* LaNiAl4Ge2 (R-3m, no. 166): HSE06 hybrid DFT (remark: without LO-TO splitting) highest phonon wavenumber at q = 0 (without LO–TO splitting) 330 1/cm
* TaNiRhZn (I-4m2, no. 119), in the unit cell of TaIrRhZn: r²SCAN+rVV10 DOS near EF (about ±0.2 eV) 0.681 states/eV per atom, Fermi velocity averaged over the Fermi surface 2.276 10⁵ m/s, maximum spin magnetic moment on a single atom 0.000 Bohr magnetons
* cesium auride (Cmcm, no. 63): r2SCAN meta-GGA computed Eg 0.40 eV; vs experimental value: CsAu (Pm-3m): optical gap 2.6 eV (optical absorption)
* ZnSc2O (R3m): r2SCAN meta-GGA formation energy -1.63 eV/atom